First-principles data

With PET-OMAD-S (machine-learned potential), we obtain for GaAl3N4 (space group Pm) an atomic volume of 10.7 Å³/atom.
With SevenNet-l3i5 (machine-learned potential), we obtain for TaSbS5 (space group I4mm, tetragonal) an atomic volume of 37.8 Å³/atom.
With DFT (PBEsol), we obtain for LuSbBi (space group C2, monoclinic) an atomic volume of 27.0 Å³/atom.
With SevenNet-l3i5 (machine-learned potential), we obtain for vacancy-ordered double perovskite Cs2GeCl6 (space group Fm-3m, cubic) an atomic volume of 32.9 Å³/atom. As measured, it has a volume of 29.56 Å³/atom (diffraction).
Calculations on YBO3 (space group R-3c, rhombohedral) with DFT (PBE) yield an atomic volume of 8.5 Å³/atom. When YBO3 (Cmcm) is measured, the volume is 10.89 Å³/atom (diffraction).
With DFT (PBE), we obtain for cubic perovskite PbHfO3 (relaxed from Pmmm) an atomic volume of 14.4 Å³/atom. In the lab, PbHfO3 (Pbam) shows a volume of 13.97 Å³/atom (diffraction).
Calculations on B4 MgO (ε_biax = -2% in the (10-10) plane) with DFT (PBE) yield an atomic volume of 11.9 Å³/atom. In experiments on unstrained MgO (Fm-3m), the volume is 9.35 Å³/atom (300 K, diffraction).
Calculations on ordered CdSe0.75Te0.25 (space group P3m1, trigonal) with PBEsol+D3(BJ) yield an atomic volume of 28.5 Å³/atom.